When TlSbF₆ (R3̄, #148) is calculated with r2SCAN, of the electrons alone, at long wavelengths, the refractive index is 1.555 and the birefringence is 0.022.
When SrSiTeO₆ (P312, #149) is calculated with r2SCAN, of the electrons alone, at long wavelengths, the refractive index is 1.770 and the birefringence is 0.138.
In experiments on LiBaF3 (Pm-3m), the refractive index is 1.5 (at 589 nm). When cubic perovskite LiBaF₃ is calculated with r2SCAN, of the electrons alone, at long wavelengths, the refractive index is 1.580 and the birefringence is 0.000.
We ran r2SCAN, of the electrons alone, at long wavelengths on ordered Mg₀.₅Zn₀.₅Se₂C₂N₂ (R3, #146) and found that its refractive index is 1.800 and its birefringence is 0.294.
We ran r2SCAN, of the electrons alone on MgSc₂S₄ (Fd3̄m, #227) and found that its refractive index is 2.397 and its birefringence is 0.000.
When Ca₂PtTiO₆ (P2₁/c, #14) is calculated with r2SCAN, of the electrons alone, at long wavelengths, the refractive index is 2.671 and the birefringence is 0.167.
When TiRuTe (F4̄3m, #216) is calculated with r2SCAN, of the electrons alone, at long wavelengths, the refractive index is 4.146 and the birefringence is 0.000.
When SrLaScO₄ (Cmcm, #63) is calculated with r2SCAN, of the electrons alone, at long wavelengths, the refractive index is 2.123 and the birefringence is 0.170.
When Rb₂TiF₆ (P6₃mc, #186) is calculated with r2SCAN, of the electrons alone, at long wavelengths, the refractive index is 1.483 and the birefringence is 0.016.
We ran r2SCAN, of the electrons alone, at long wavelengths on Ag₃AuS₂ (I4₁32, #214) and found that its refractive index is 3.240 and its birefringence is 0.000.
We ran r2SCAN, of the electrons alone, at long wavelengths on YAgS2 (I41md) and found that its refractive index is 2.616 and its birefringence is 0.128.
We ran r2SCAN, of the electrons alone, at long wavelengths on KHfF₅ (Pnma, #62) and found that its refractive index is 1.431 and its birefringence is 0.028.
We ran r2SCAN, of the electrons alone, at long wavelengths on Mg₆V₄As₂O₂₁ (C2/m, #12) and found that its refractive index is 1.910 and its birefringence is 0.175.
We ran r2SCAN, of the electrons alone, at long wavelengths on ordered Cs₀.₅Li₀.₅Cl (P4/nmm, #129) and found that its refractive index is 1.593 and its birefringence is 0.019.
We ran r2SCAN, of the electrons alone, at long wavelengths on Cs₂Mo₃O₉(SeO₃) (P6₃, #173) and found that its refractive index is 2.002 and its birefringence is 0.243.
When double perovskite Sr₂AlTaO₆ is calculated with r2SCAN, of the electrons alone, at long wavelengths, the refractive index is 2.004 and the birefringence is 0.000.
When Na₂Sr(CO₃)₂ (R3̄, #148) is calculated with r2SCAN, of the electrons alone, at long wavelengths, the refractive index is 1.542 and the birefringence is 0.125.
When PbInCl₃ (R3c, #161) is calculated with r2SCAN, of the electrons alone, at long wavelengths, the refractive index is 2.047 and the birefringence is 0.015.
We ran r2SCAN, of the electrons alone, at long wavelengths on KCuThS₃ (Cmcm, #63) and found that its refractive index is 2.270 and its birefringence is 0.484.
When Sr₂BiVO₆ (Cmc2₁, #36) is calculated with r2SCAN, of the electrons alone, at long wavelengths, the refractive index is 1.908 and the birefringence is 0.159.
We ran r2SCAN, of the electrons alone, at long wavelengths on SrMg₂As₂ (I4/mmm, #139) and found that its refractive index is 2.923 and its birefringence is 0.186.
We ran r2SCAN, of the electrons alone, at long wavelengths on CaMgZnN2 (P-3m1) and found that its refractive index is 2.449 and its birefringence is 0.041.
When Na₃O(NO₂) (Cmm2, #35) is calculated with r2SCAN, of the electrons alone, the refractive index is 1.811 and the birefringence is 0.269.
When Ga2O3 (Pna21) is measured, the refractive index is 1.94 (film, 185 nm, at 633 nm, spectroscopic ellipsometry). When orthorhombic kappa-Ga₂O₃ is calculated with r2SCAN, of the electrons alone, at long wavelengths, the refractive index is 1.972 and the birefringence is 0.026.
When Sr₃Lu(PO₄)₃ (R3c, #161) is calculated with r2SCAN, of the electrons alone, at long wavelengths, the refractive index is 1.659 and the birefringence is 0.008.
We ran r2SCAN, of the electrons alone, at long wavelengths on RaC₄O₄ (I4₁/a, #88) and found that its refractive index is 1.776 and its birefringence is 0.350.
When BaHfN₂ (P4/nmm, #129) is calculated with r2SCAN, of the electrons alone, at long wavelengths, the refractive index is 2.549 and the birefringence is 0.026.
We ran r2SCAN, of the electrons alone, at long wavelengths on Zr3O4F4 (P-6) and found that its refractive index is 1.866 and its birefringence is 0.330.
We ran r2SCAN, of the electrons alone, at long wavelengths on BaLa₂PdO₅ (P4/mbm, #127) and found that its refractive index is 2.289 and its birefringence is 0.093.
We ran r2SCAN, of the electrons alone, at long wavelengths on LiBeSb (P6₃mc, #186) and found that its refractive index is 3.423 and its birefringence is 0.126.
We ran HSE06, of the electrons alone, at long wavelengths on Li₂MgSiO₄ (I4̄, #82) and found that its refractive index is 1.593 and its birefringence is 0.012.
We ran r2SCAN, of the electrons alone, at long wavelengths on HgIn₂S₄ thiospinel and found that its refractive index is 2.778 and its birefringence is 0.000.